Calculated properties

A two-dimensional crystal of trigonal SSeSn [P3m1] (2L) was studied in HSEsol, where its calculated smallest direct gap equals 1.889 eV.
the (100) orthorhombic Li<sub>2</sub>NaO<sub>2</sub>Rb surface [Pmn2<sub>1</sub>] (5.2 Å thick layer) was studied in HSE06@PBE, where its calculated smallest direct gap equals 2.725 eV.
A (10-10) film of AlN (about 8 Å thick) was studied in HSE06@PBE, where its calculated smallest direct gap equals 3.916 eV.
the (010) monoclinic AlBN<sub>2</sub> surface [Cm] (6.8 Å thick layer) was studied in HSE06@PBE, where its calculated smallest direct gap equals 3.096 eV.
orthorhombic Cd<sub>2</sub>S<sub>2</sub>SeZn [Imm2] was studied in HSE06@PBE, where its calculated smallest direct gap equals 2.103 eV.
GaAl2P3 [P3m1] was studied in HSE06@PBE, where its calculated smallest direct gap equals 2.981 eV.
The (11-20) surface of BaSrCuO2Br [R3m] (6.1 Å film) was studied in HSE06 hybrid DFT, where its calculated smallest direct gap equals 2.679 eV.
Within DFT (PBEsol), the (11-20) trigonal CuS<sub>2</sub>Sc surface [P3m1] (9.3 Å thick layer) is found to have a calculated smallest direct gap of 1.139 eV. Measurements on bulk CuS2Sc (P3m1) find a smallest direct gap of 2.3 eV (optical absorption).
zircon-type BO<sub>4</sub>Ta was studied in r2SCAN meta-GGA, where its calculated smallest direct gap equals 4.074 eV.
Within HSEsol, the (11-20) rhombohedral SSeSn<sub>2</sub> surface [R-3m] (8.4 Å thick layer) is found to have a calculated smallest direct gap of 1.508 eV.
the (10-10) hexagonal MgSe<sub>2</sub>Zn surface [P6<sub>3</sub>mc] (10.6 Å thick layer) was studied in rVV10, where its calculated smallest direct gap equals 1.342 eV.
the (11-20) rhombohedral CdS<sub>2</sub>Zn surface [R3m] (5.9 Å thick layer) was studied in DFT-LDA, where its calculated smallest direct gap equals 1.962 eV.